When HfTi2VS8 (Pmmm) is calculated with hybrid DFT (HSE06), the largest spin moment on one atom is 1.433 μB.
When In2GaAlS6 (Cm) is calculated with DFT (PBEsol), the density is 3.955 g/cm³, the mean distance to the nearest neighbour is 2.382 Å, the lattice constant a is 13.06 Å, the lattice constant b is 3.653 Å, the lattice constant c is 10.01 Å and the β of the conventional cell is 114.1 °.
We ran r²SCAN+rVV10 on Al2B2N3Sb (Amm2) and found that its density of states within about 0.2 eV of the Fermi level is 0.160 states/eV per atom.
We ran PET-MAD-S 1.6 (machine-learned potential) on ZrTa2Nb3N6 (Cm) (-1.5% uniaxial strain along [001]) and found that its volume is 10.8 Å³ per atom.
We ran SevenNet-l3i5 (machine-learned potential) on SmPd2Ga2 (I4/mmm) (+1% biaxial strain in the (110) plane) (remark: doubtful: it relaxed to a cell whose proportions differ from the given one's by over 8%) and found that its volume is 19.3 Å³ per atom. Experiment gives unstrained SmPd2Ga2 (I4/mmm) a volume of 18.52 Å³/atom (298 K, diffraction).
We ran DFT (PBE) on CdMgSSe (Pmm2) and found that its shear modulus (Hill average) is 16.85 GPa, its Young's modulus (Hill average) is 45.41 GPa, its Poisson's ratio (Hill average) is 0.347, its longitudinal speed of sound in a polycrystal is 4.292 km/s and its transverse speed of sound in a polycrystal is 2.077 km/s.
When WAl (Cmme) is calculated with DFT (PBEsol), the volume is 15.6 Å³ per atom.
We ran DFT (r2SCAN) on Ga2B3N4As (R3m) (+1.2% biaxial strain in the (0001) plane) and found that its density of states within about 0.2 eV of the Fermi level is 0.123 states/eV per atom.